How well do first-principles methods describe Eu2Cd2As3 (C2/m)?

Volume: calculated: r²SCAN+rVV10 24.75 Å³/atom; PBE+U 26.43 Å³/atom | experiment: 25.76 Å³/atom (300 K, diffraction)